r2SCAN+U and PBEsol+U run on FeNi3BaO8 (No. 12) finished: ν of the strongest IR band = 543 cm-1, absolute infrared intensity of the most intense band = 1994 km/mol, total IR intensity = 7132 km/mol, highest longitudinal-optic (LO) polar mode frequency = 654 cm-1
HSE06 + SOC run on C6H4CdN4S2 (No. 11), n-type conduction finished: Seebeck coefficient α for a doping density of 1e+18/cm³ at 300 K = -707 μV/K, Seebeck coefficient α for a doping density of 1e+19/cm³ at 300 K = -509 μV/K, Seebeck coefficient α for a doping density of 1e+20/cm³ at 300 K = -311 μV/K, Seebeck coefficient α for a doping density of 1e+21/cm³ at 300 K = -118 μV/K
PBEsol + SOC run on Ta2Se (No. 129) finished: free-carrier plasma frequency = 2.3 eV, Fermi-surface rms of the electron group velocity = 0.22 ×10⁶ m/s, electron–phonon coupling-weighted log-average phonon energy ħω_log = 13 meV, coupling-weighted RMS phonon energy = 15 meV, EPC constant λ × second moment of the phonon energy ⟨ω²⟩ = 160 meV², phonon energy ħω where cumulative λ(ω) reaches λ/2 = 13 meV
DFT (r2SCAN) run on BiPbO2Cl (No. 63) finished: Pb RMS displacement per axis at 0 K = 0.035 Å, Bi RMS displacement per axis at 0 K = 0.032 Å, O RMS displacement per axis at 0 K = 0.059 Å, Cl RMS displacement per axis at 0 K = 0.068 Å
DFT (r2SCAN) run on Sc2ZnSe4 (No. 227) finished: vibrational Helmholtz free energy at 50 K = 29 meV per atom, vibrational Helmholtz free energy at 100 K = 25 meV per atom, vibrational Helmholtz free energy at 200 K = 5 meV per atom, vibrational Helmholtz free energy at 298 K = -26 meV per atom, vibrational Helmholtz free energy at 600 K = -163 meV per atom, vibrational Helmholtz free energy at 1000 K = -406 meV per atom
DFT (r2SCAN) run on Th3P4 (thorium(IV) phosphide) (No. 220) finished: average static dielectric constant = 34.5, average polar phonon energy = 36 meV, average phonon energy = 22 meV
DFT (r2SCAN) run on shirokshinite (Mg2NaKSi4O10F2), at 300 K finished: v_median of heat carriers along the axis of smallest κ = 2.0 km s⁻¹, median relaxation time of heat-carrying phonons along the lowest-κ direction = 11 ps
HSE06 + SOC run on β-lithium gallate, holes finished: Seebeck coefficient α for a doping density of 1e+18/cm³ at 600 K = 736 μV/K, Seebeck coefficient α for a doping density of 1e+19/cm³ at 600 K = 538 μV/K, Seebeck coefficient α for a doping density of 1e+20/cm³ at 600 K = 344 μV/K, Seebeck coefficient α for a doping density of 1e+21/cm³ at 600 K = 177 μV/K
r2SCAN+U run on Fe2SiO4 (iron orthosilicate) (No. 148) (remark: without LO-TO splitting) finished: highest optical phonon frequency at Γ = 838 cm-1; vs observed: Fe2SiO4 (Pnma): highest zone-centre phonon 947 cm⁻¹ (293 K, polarized Raman spectroscopy)
DFT (r2SCAN) run on Cu2BiNaF8 (No. 97) finished: mean vibrational wavenumber of the Na sublattice = 176 cm-1, mean vibrational wavenumber of the Bi sublattice = 110 cm-1, mean vibrational wavenumber of the Cu sublattice = 213 cm-1, mean vibrational wavenumber of the F sublattice = 275 cm-1
HSE06 + SOC run on Ag3AsO4 (silver(I) arsenate) (No. 218), holes finished: Seebeck coefficient α for a doping density of 1e+18/cm³ at 300 K = 661 μV/K, Seebeck coefficient α for a doping density of 1e+19/cm³ at 300 K = 463 μV/K, Seebeck coefficient α for a doping density of 1e+20/cm³ at 300 K = 270 μV/K, Seebeck coefficient α for a doping density of 1e+21/cm³ at 300 K = 106 μV/K
HSE06 + SOC run on ThAs2 (Pnma) finished: intrinsic a-axis conductivity per unit relaxation time (σa/τ) at T = 300 K = 22 ×10¹⁸ per Ω m s, intrinsic a-axis conductivity per unit relaxation time (σa/τ) at T = 600 K = 24 ×10¹⁸ per Ω m s, intrinsic a-axis conductivity per unit relaxation time (σa/τ) at T = 900 K = 28 ×10¹⁸ per Ω m s, undoped conductivity σ along lattice vector b divided by scattering time τ at 300 K = 17 ×10¹⁸ per Ω m s, undoped conductivity σ along lattice vector b divided by scattering time τ at 600 K = 19 ×10¹⁸ per Ω m s, undoped conductivity σ along lattice vector b divided by scattering time τ at 900 K = 24 ×10¹⁸ per Ω m s
r2SCAN+U run on FeNa3O3 (No. 14) finished: magnetic moment = 0.0 μ_B/atom
DFT (r2SCAN) run on Y2Ti2O7 (yttrium dititanate) (No. 12) finished: hole Fröhlich coupling constant = 4.09, hole-polaron binding energy Eb = 314 meV, effective LO phonon energy ħω_LO = 72 meV
DFT (r2SCAN) run on MgZnGeO4 (P4122), at 300 K finished: phonon thermal conductivity in the a direction inside one 100 nm grain = 7.7 W/mK, intragranular κ_lat along the b axis (grain size 100 nm) = 7.7 W/mK, κL ∥ c (within one 100 nm grain) = 8.6 W/mK
r2SCAN+rVV10 run on ZrTeS2 (No. 11), at 300 K finished: v_median of heat carriers along the axis of smallest κ = 1.6 km s⁻¹, median relaxation time of heat-carrying phonons along the lowest-κ direction = 86 ps
DFT (r2SCAN) run on Nb3O7F (No. 8) finished: static dielectric constant κ = 24
r2SCAN+rVV10 run on PtNi2S6 (No. 12), at 600 K finished: median MFP of heat-carrying phonons = 59 nm, median heat-carrier speed = 3.0 km s⁻¹, κ-weighted median phonon relaxation time = 19 ps
HSE06 + SOC run on wurtzite beryllium selenide, holes finished: maximum power factor divided by relaxation time at 300 K = 5.0 ×10¹⁰ W/(m K² s), maximum power factor divided by relaxation time at 600 K = 16 ×10¹⁰ W/(m K² s), maximum power factor divided by relaxation time at 900 K = 31 ×10¹⁰ W/(m K² s)
r2SCAN + SOC run on Ti7Sr2O16 (No. 148), holes finished: Seebeck coefficient α for a doping density of 1e+18/cm³ at 600 K = 799 μV/K, Seebeck coefficient α for a doping density of 1e+19/cm³ at 600 K = 600 μV/K, Seebeck coefficient α for a doping density of 1e+20/cm³ at 600 K = 403 μV/K, Seebeck coefficient α for a doping density of 1e+21/cm³ at 600 K = 209 μV/K
r2SCAN+U run on YMnCrO6 (P-31c) (remark: has imaginary modes; without LO-TO splitting) finished: highest optical phonon frequency at Γ = 743 cm-1
r2SCAN and HSE06 run on Cu2SrBaO4 (No. 38) finished: highest longitudinal-optic (LO) polar mode frequency = 669 cm-1
r2SCAN + SOC run on ordered Hf0.875Ti0.125O2 (No. 1), holes finished: Seebeck coefficient α for a doping density of 1e+18/cm³ at 600 K = 750 μV/K, Seebeck coefficient α for a doping density of 1e+19/cm³ at 600 K = 552 μV/K, Seebeck coefficient α for a doping density of 1e+20/cm³ at 600 K = 356 μV/K, Seebeck coefficient α for a doping density of 1e+21/cm³ at 600 K = 177 μV/K
DFT (r2SCAN) run on TeSe2 (No. 4) finished: powder d_eff = 192 pm/V, largest nonlinear optical coefficient d with fundamental and second harmonic polarised in the same direction = 372 pm/V, Miller coefficient = 0.168 pm/V